First-principles data

When CuSe2O5 (C2/c) is measured, the volume is 13.97 Å³/atom (292 K, diffraction). DFT-r2SCAN predicts that copper(II) diselenite [No. 60] has a volume of 13.2 Å³/atom.

DFT-r2SCAN predicts that CoSr₂Ge₂ [No. 12] has a magnetic moment of 0.00 μB/atom.

r2SCAN+rVV10 gives Bi₂Rb₃As [No. 15] a formation energy of -0.46 eV/atom.

DFT-r2SCAN gives AgCuY₂ [No. 123] an interband ε2 (0.5 eV) of 72, an interband ε2 (0.75 eV) of 51, an interband ε2 (1 eV) of 30, an interband ε2 (1.25 eV) of 13, an interband ε2 (1.5 eV) of 7.2 and an interband ε2 (2 eV) of 6.4.

r2SCAN+rVV10 predicts that YRbGeS₄ [No. 11] has a field gradient Vzz (Ge) of -2.55 ×10²¹ V/m², a field gradient's asymmetry (Ge) of 0.80, a quadrupole coupling size (Ge) of 12.1 MHz and a highest NQR line (Ge) of 1.91 MHz.

DFT-r2SCAN gives YZn11Al [C2/m] a nearest neighbours (Zn–Zn) of 2.53 Å, a nearest neighbours (Zn–Al) of 2.58 Å and a nearest neighbours (Y–Zn) of 3.10 Å.

DFT-r2SCAN predicts that InPt₃ [No. 139] has an elastic constant (C11) of 260 GPa, an elastic constant (C12) of 182 GPa, an elastic constant (C13) of 199 GPa, an elastic constant (C33) of 261 GPa, an elastic constant (C44) of 79.9 GPa and an elastic constant (C66) of 60.1 GPa.

DFT-r2SCAN predicts that AgCu₈Mg₃ [No. 156] has a plasma frequency of 6.27 eV, a rms Fermi velocity of 7.71 ×10⁵ m/s, a resistivity times mean free path of 10.3 ×10⁻¹⁶ Ω m², a lowest plasma frequency of 6.01 eV, a highest plasma frequency of 6.74 eV and a resistivity times mean free path along best axis of 9.35 ×10⁻¹⁶ Ω m².